1. trigonal PbCdSSe (P3m1): GGA-PBE average volume per atom 33.1 Å^3/atom
2. monoclinic Ge2SiN4 (Cc), ε_biax = +1.5% in the (001) plane: GGA-PBEsol average volume per atom 10.9 Å^3/atom
3. orthorhombic InGaPAs (I212121): r²SCAN average volume per atom 24.1 Å^3/atom
4. Ni2SeS (P-6m2): SevenNet-l3i5 (machine-learned potential) average volume per atom 14.3 Å^3/atom
5. trigonal germanium(IV) nitride (P31c), ε_biax = +1.5% in the (0001) plane: PET-MAD-S 1.6 (machine-learned potential) average volume per atom 12.6 Å^3/atom
6. hexagonal MnNiP (P-62m): SevenNet-l3i5 (machine-learned potential) average volume per atom 11.4 Å^3/atom
7. orthorhombic ordered Ga0.25Al0.75As (Amm2), -1.5% [100] uniaxial strain: r2SCAN+D3(BJ)-ATM average volume per atom 22.4 Å^3/atom
8. CoNi3Si4 (Pm): GGA-PBEsol average volume per atom 11.7 Å^3/atom
9. KMnS2 (C2/c), -0.8% uniaxial strain along [100]: GGA-PBE average volume per atom 24.8 Å^3/atom
10. orthorhombic NbV2In (Ama2): GGA-PBE average volume per atom 16.7 Å^3/atom
11. orthorhombic CaSn (Cmcm): GGA-PBE average volume per atom 30.8 Å^3/atom
12. rhombohedral Zr5SiN8 (R-3m): GGA-PBEsol average volume per atom 12.6 Å^3/atom
13. tetragonal Pb2SnSe2Te (I4mm), -1.5% [100] uniaxial strain: PET-MAD-S 1.6 (machine-learned potential) average volume per atom 31.3 Å^3/atom
14. trigonal In2B5AlN8 (P3m1): GGA-PBE average volume per atom 8.7 Å^3/atom
15. trigonal selenium (P3121), ε_biax = -2.25% in the (0001) plane: r2SCAN+D3(BJ) (remark: doubtful: it relaxed to a cell whose proportions differ from the given one's by over 8%) average volume per atom 26.0 Å^3/atom; vs observed: unstrained Se (P3121): volume 26.10 Å³/atom (diffraction)
16. orthorhombic Zn3PBi (Pmm2), ε_biax = +0.8% in the (001) plane: WC average volume per atom 21.9 Å^3/atom
17. hexagonal Cd3BiNAs2 (P-6m2), at 1.5 GPa: CHGNet 0.3.0 (machine-learned potential) average volume per atom 26.4 Å^3/atom
18. tetragonal W7Nb (P-4m2), +1.6% [100] uniaxial strain: PET-OMat-S (machine-learned potential) average volume per atom 16.8 Å^3/atom
19. orthorhombic MgSn2ZnO4 (Pmmm): r²SCAN average volume per atom 13.6 Å^3/atom
20. orthorhombic Co3Ni2Si10 (Immm), ε_biax = +1.5% in the (001) plane: SevenNet-l3i5 (machine-learned potential) average volume per atom 13.1 Å^3/atom
21. orthorhombic Ga3PBi2 (Imm2): SevenNet-l3i5 (machine-learned potential) average volume per atom 28.5 Å^3/atom
22. Mg2ZrGeO6 (R3): SevenNet-0 (machine-learned potential) average volume per atom 11.0 Å^3/atom
23. orthorhombic Fe6Co5Ni (Cmmm), ε_biax = +2% in the (100) plane: PET-OMat-S (machine-learned potential) average volume per atom 11.6 Å^3/atom
24. NaCl-type barium selenide, +2.4% [111] uniaxial strain: GGA-PBEsol average volume per atom 35.4 Å^3/atom; vs observed: unstrained BaSe (Fm-3m): volume 35.94 Å³/atom (diffraction)
25. B32 sodium thallide, ε_biax = +3% in the (110) plane: PET-MAD-S 1.6 (machine-learned potential) average volume per atom 27.4 Å^3/atom; vs observed: unstrained NaTl (Fd-3m): volume 26.19 Å³/atom (diffraction)
26. rhombohedral PrNi9Tl2 (R-3m): GGA-PBE average volume per atom 14.4 Å^3/atom
27. rhombohedral ordered Ge0.75Si0.25O2 (R-3), -1.6% [1-100] uniaxial strain: GGA-PBEsol average volume per atom 8.3 Å^3/atom
28. layered lithium nickelate (R-3m): GGA-PBE average volume per atom 8.6 Å^3/atom
29. monoclinic ordered Sn0.75Ge0.25 (C2/m): LDA average volume per atom 24.1 Å^3/atom
30. ZrTi3O8 (P2), at 10 GPa: AM05 average volume per atom 10.0 Å^3/atom
31. wurtzite GaAs (P63mc): Tersoff (force field) average volume per atom 22.6 Å^3/atom; vs observed: GaAs (F-43m): volume 22.59 Å³/atom (diffraction)
32. tetragonal ZnSnO2 (P4mm): LDA average volume per atom 16.1 Å^3/atom